crystal & symmetry & system & functional & remark & result & measured \\
\hline
As2BrCa4H & R-3m & - & PBEsol+D3 & - & orientationally averaged effective hole mass (harmonic average) 0.611 m₀; G_Hill 20.92 GPa; E_Hill 52.59 GPa; elastic tensor component C11 73.13 GPa; elastic tensor component C12 29.07 GPa & - \\
Co2NiRu3 & Amm2 & ε_biax = +4.5% in the (100) plane, all other strains zero & r2SCAN & - & near-Fermi-level density of states (DOS, window half-width ≈ 0.2 eV) 1.161 states/eV per atom; spin polarisation in the vicinity of the Fermi level -8.43 %; maximum atom-resolved spin moment 1.991 μ_B; strain energy Es 77.88 meV/atom; half-trace of the in-plane stress tensor (compression negative) 19.89 GPa & - \\
α-perfluoromethane & - & under an applied pressure of 4 GPa & HSE06+D3 & - & calculated min. direct gap 12.65 eV & - \\
AgTi & Pm-3m & using the TiRu cell parameters & PBEsol & - & near-Fermi-level density of states (DOS, window half-width ≈ 0.2 eV) 1.234 states/eV per atom; average vF 2.923 10⁵ m/s; spin polarisation in the vicinity of the Fermi level 11.49 %; elastic tensor component C11 256.7 GPa; elastic tensor component C12 261.8 GPa; elastic tensor component C44 103.8 GPa & - \\
TiMnO3 & R3c & - & r2SCAN & not the ground state & magnetic moment 1.0 Bohr magnetons per atom & - \\
Bi4HfPt4Zr2 & I-42m & - & HSE06 & - & volumetric mass density 12.31 g/cc; mean nearest-neighbor separation 2.736 Å; cell parameter a 6.486 Å; unit-cell edge length c 12.68 Å; average distance from the Bi site to the atoms in its nearest-neighbour shell 2.937 Å & - \\
Ag4Hg2SSeSi2Te6 & P1 & - & PBEsol & - & average volume per atom 29 Å^3/atom & - \\
HfSe4Sn & P-1 & P-1 chemical order, 58% hetero-pairs & rVV10 & - & average volume per atom 27 Å^3/atom & - \\
Y3AuIn5 & P-62m & - & HSE06 & - & incompressibility 69 GPa & - \\
ScAsO3 & R3m & - & r2SCAN+D3(BJ) & - & average volume per atom 14 Å^3/atom & - \\
AuCu & Pm-3m & - & EAM (force field) & - & elastic tensor component C11 111.1 GPa; elastic tensor component C12 121.7 GPa; elastic tensor component C44 71.81 GPa & - \\
FeNi3S4 & P-43m & (001) biaxial strain, ε = +3% & r2SCAN & - & near-Fermi-level density of states (DOS, window half-width ≈ 0.2 eV) 0.522 states/eV per atom; spin polarisation in the vicinity of the Fermi level 54.40 %; maximum atom-resolved spin moment 2.043 μ_B & - \\
As3Ga5InN3 & Pmm2 & - & MS1 & - & ΔHf -0.1 eV/atom & - \\
C4H12Ag2N4O8Pt & P2_1/c & under an applied pressure of 0.5 GPa & rVV10 & - & calculated band gap Eg 0.9 eV & - \\
iodide of Millon's base (Hg2IN) & - & - & PBEsol & doubtful & mean clamped-ion dielectric constant 6.669; mean long-wavelength refractive index 2.583 & - \\
Cd3PbSeTe3 & Pmm2 & - & HSE06 & - & calculated min. direct gap 2.229 eV & - \\
Bi3NiPt & P2_1/m & [001] axis strained uniaxially by +1.5% & PET-OMAD-S (machine-learned potential) & - & average volume per atom 23 Å^3/atom & - \\
AgLaO & P4/nmm & - & mBEEF & - & ΔHf -2.2 eV/atom & - \\
Ag2Te3 & Immm & - & LDA & - & average volume per atom 28 Å^3/atom & - \\
Ti4W5 & P-3m1 & (10-10) biaxial strain, ε = +1% & HSE03 & - & near-Fermi-level density of states (DOS, window half-width ≈ 0.2 eV) 1.017 states/eV per atom; strain energy Es 3.087 meV/atom; half-trace of the in-plane stress tensor (compression negative) 2.972 GPa & - \\
Fe4ReV & F-43m & ε_biax = +2% in the (001) plane, all other strains zero & LDA & - & near-Fermi-level density of states (DOS, window half-width ≈ 0.2 eV) 1.356 states/eV per atom; spin polarisation in the vicinity of the Fermi level 27.10 %; maximum atom-resolved spin moment 0.910 μ_B; magnetocrystalline anisotropy energy (positive for an easy axis) -0.003 meV/atom; uniaxial magnetocrystalline anisotropy constant Ku (positive for easy axis) -0.035 MJ/m³; orbital magnetic moment of the most magnetic element 0.027 μ_B & - \\
NbTaTi & P3m1 & - & r2SCAN & - & near-Fermi-level density of states (DOS, window half-width ≈ 0.2 eV) 1.390 states/eV per atom; average vF 3.049 10⁵ m/s; G_Hill 49.42 GPa; E_Hill 134.6 GPa; elastic tensor component C11 225.7 GPa; elastic tensor component C12 140.2 GPa & - \\
Co2CuVZr2 & P1 & - & PET-OMat-S (machine-learned potential) & - & incompressibility 147 GPa & - \\
Ba2CoNPt & P4/mmm & using the Ca2CoPtN cell parameters & r2SCAN & - & incompressibility 200 GPa & - \\
Na2LiWO3Br3 & R3 & - & HLE16 & - & electron effective mass m* 3.40 m₀ & - \\
C40 tantalum disilicide & - & (0001) biaxial strain, ε = -0.75% & r2SCAN & - & cell parameter a 4.747 Å; unit-cell edge length c 6.573 Å; volumetric mass density 9.209 g/cc; mean nearest-neighbor separation 2.567 Å; shortest Ta nearest-neighbour distance 2.603 Å; longest Ta bond length in the first coordination shell 2.808 Å & unstrained TaSi2 (CrSi2 type, P6222): a = 4.773, c = 6.552 Å; unstrained TaSi2 (P6222): density = 9.14 g/cm³ (given as specific gravity) \\
LiS & Fm-3m & - & HSE06 & doubtful: it includes the strain energy of another functional's geometry & ΔHf -0.4 eV/atom & - \\
Ga3AlNP3 & R3m & - & GFN1-xTB (tight binding) & - & average volume per atom 20 Å^3/atom & - \\
rock-salt neptunium monoselenide & - & - & LDA+SOC & - & near-Fermi-level density of states (DOS, window half-width ≈ 0.2 eV) 3.013 states/eV per atom; maximum atom-resolved spin moment 2.947 μ_B; max. abs. orbital moment on a single atom 3.042 μ_B & ordered moment = 1.3 μB (for Np) \\
LiS2TlZn & I-4m2 & - & r2SCAN & - & orientationally averaged effective hole mass (harmonic average) 0.464 m₀; G_Hill 14.39 GPa; E_Hill 38.42 GPa; elastic tensor component C11 83.26 GPa; elastic tensor component C12 19.24 GPa & - \\
F6NiPb2 & P-3m1 & - & MN15 & - & maximum atom-resolved spin moment 1.751 μ_B & - \\
CuClI & P-1 & -0.75% uniaxial strain along [100] & r2SCAN+D3(BJ) & - & near-Fermi-level density of states (DOS, window half-width ≈ 0.2 eV) 0.555 states/eV per atom; strain energy Es 0.179 meV/atom; uniaxial tensile stress (negative in compression) -0.183 GPa & - \\